First-principles data

formula; space group; case; theory; remark; result; experiment
hexagonal close-packed Ru; -; (0001) biaxial strain, ε = -1%; EAM (force field); without LO-TO splitting; highest optical phonon frequency at Γ 325 cm-1; -
rhombohedral GeSi13; R3m, No. 160; under uniaxial strain of -3% in the [1-100] direction; Tersoff (force field); -; "strain energy per atom 7.908 meV atom⁻¹; uniaxial stress (tension positive) -4.105 GPa"; -
hexagonal MoSSe; P-6m2, No. 187; (0001) biaxial strain, ε = -1%; PBE+D3(BJ); -; "lattice constant a 3.178 Å; c 12.45 Å; theoretical density 6.314 g/cm3; average distance from each atom to its closest neighbor 2.458 Å; distance from molybdenum to the closest atom in its first coordination shell 2.406 Å; first-shell Mo bond distance (max.) 2.510 Å"; -
hexagonal BAs; P6_3/mmc, No. 194; -; GFN1-xTB (tight binding); without LO-TO splitting; highest optical phonon frequency at Γ 862 cm-1; BAs (zinc blende, F-43m): highest zone-centre phonon 698 cm⁻¹ (single crystal, 294 K, Raman spectroscopy)
cubic SbPt7; Fm-3m, No. 225; -; PBE; doubtful: it includes the strain energy of another functional's geometry; enthalpy of formation -0.05 eV/atom; -
orthorhombic ordered Mg0.25Cd0.5Zn0.25O; Amm2, No. 38; -; PW91; -; computed bandgap energy 0.46 eV; -
orthorhombic InAgO; Cmme, No. 67; -; PBEsol; doubtful; mean atomic volume 17.9 Å³/atom; -
hexagonal TiSTe; P-6m2, No. 187; -; optB86b-vdW; -; net magnetization 0.04 Bohr magnetons per atom; -
FeCoTe2; Imm2; +2.4% biaxial strain in the (001) plane, other dimensions held; PET-OMat-S (machine-learned potential); -; "strain energy per atom 7.862 meV atom⁻¹; average of the two in-plane principal stresses (tension taken as positive) 2.877 GPa"; -
trigonal YGaN2; P3m1, No. 156; (0001) biaxial strain, ε = +2.4%; LDA (VWN); -; computed bandgap energy 0.56 eV; -
monoclinic ZrTiWSi6; P2, No. 3; -; PBEsol; -; enthalpy of formation -0.57 eV/atom; -
In2S3; R-3c; +1% biaxial strain in the (10-10) plane; PET-OMat-S+D3(BJ) (machine-learned potential); -; mean atomic volume 22.4 Å³/atom; unstrained In2S3 (R-3c): volume 21.83 Å³/atom (diffraction)